Computed values

PBE run on Ta2YLaO8 in No. 3, +0.8% biaxial strain in the (001) plane finished: volume per atom = 13.5 Å3/atom
r²SCAN+D3(BJ) run on 8H-SiC finished: volume per atom = 10.2 Å3/atom; vs observed: volume 10.34 Å³/atom (8-layer polytype, diffraction)